Task: estimate the r2SCAN result for LiTl2YCl6 in Fm-3m.
Answer: net magnetic moment 0.0 μB per atom

Task: estimate the optB86b-vdW result for cadmium diiodide in P4_2/nmc.
Answer: calculated band gap 2.0 eV
In experiments on CdI2 (phase not stated), the band gap is 3.1 eV (bulk).

Q: What does r2SCAN give for HfCu2P2 in P-3m1?
A: The volume is 15 Å³ per atom.

Task: estimate the r2SCAN result for ThAlGeSi in Cmcm.
Answer: density 7.47 g/cm³, cohesive energy 4.95 eV/atom and states at Fermi level 0.49 per eV per atom

Task: estimate the r2SCAN result for tetragonal trinickel phosphide.
Answer: volume 11 Å³ per atom
Experimentally, Ni3P (I-4) has a volume of 10.98 Å³/atom (diffraction).

Task: estimate the r2SCAN result for RaGeTeO6 in P312.
Answer: volume 15 Å³ per atom

Q: What does r2SCAN give for KCdSb in P2_13?
A: The net magnetic moment is 0.0 μB per atom.

Q: What does r²SCAN+rVV10 give for Pb2TiO4 in Fmm2?
A: The formation energy is -2.1 eV per atom.

Task: estimate the HSE06 result for BaSn(PO4)2 in C2/m.
Answer: calculated least direct gap 6.10 eV
When it is measured, the optical gap is 3.65 eV (UV absorption edge, UV-Vis absorption).

Q: What does HSE06 give for SiPCl in P3m1?
A: The calculated band gap is 3.1 eV.

Task: estimate the r²SCAN+rVV10 result for TiSnO3 in P-31m.
Answer: formation energy -2.6 eV per atom

Task: estimate the r²SCAN+rVV10 result for magnesium hydroxide fluoride in Pnma.
Answer: volume 9 Å³ per atom
As measured, it has a volume of 9.10 Å³/atom (diffraction).

Task: estimate the HSE06 result for Rb2KPOS3 in Cm.
Answer: calculated band gap 3.9 eV

Q: What does r2SCAN give for Y3Pd2 in R-3?
A: The net magnetic moment is 0.0 μB per atom.

Q: What does r2SCAN give for Ti3Cu in P4/mmm?
A: The density is 5.37 g/cm³, the energy above competing phases is 102 meV/atom, the cohesive energy is 4.47 eV/atom and the states at Fermi level is 0.60 per eV per atom.

Task: estimate the GW (G₀W₀@r²SCAN) result for Sr3PbO4 in Fmm2 (start: r²SCAN).
Answer: calculated band gap 3.9 eV

Q: What does HSE06 give for NaNbSe2 in P6_3/mmc?
A: The volume is 20 Å³ per atom.
Measurements on it find a volume of 20.10 Å³/atom (diffraction).

Q: What does r²SCAN+rVV10 give for CsLi2Cl3 in Cmcm?
A: The calculated band gap is 6.3 eV.

Q: What does RPBE give for BiSn2Te2 in R3m (compare: mixture)?
A: The volume in RPBE is 33.62 Å³ per atom and the formation energy in RPBE is -0.048 eV per atom.

Q: What does DD-r²SCANH with spin-orbit coupling give for Na6ZrO5 in I4mm?
A: The excess of the least direct gap over the band gap by DD-r2SCANH is 0.00 eV.

Q: What does r2SCAN give for LaPd6B2 in P6/mmm?
A: The highest vibration at Γ, without the longitudinal shift is 596 cm⁻¹, the lowest optical vibration is 76 cm⁻¹ and the frequency of La in step with its own copies is 92 cm⁻¹.

Q: What does r2SCAN give for barium monosilicide in Cmcm?
A: The phonon-limited resistivity at 300 K along the best direction in r2SCAN is 34.26 μΩ cm, the ratio of the highest to the lowest resistivity by direction in r2SCAN is 4.81, the phonon-limited resistivity at 77 K by Ziman's formula in r2SCAN is 11.30 μΩ cm, the rise of the phonon-limited resistivity with temperature at 300 K in r2SCAN is 0.36 % per K, the Drude lifetime of the electrons at 300 K is 24.1 fs and the plasma energy in r2SCAN is 1.71 eV.

Task: estimate the phonons alone in PBEsol, at 300 K result for Li2IrPd in P-6m2.
Answer: mean free path of electrons at 300 K 15.4 nm

Q: What does DD-r²SCANH give for P2S3 in C2?
A: The calculated band gap is 3.0 eV.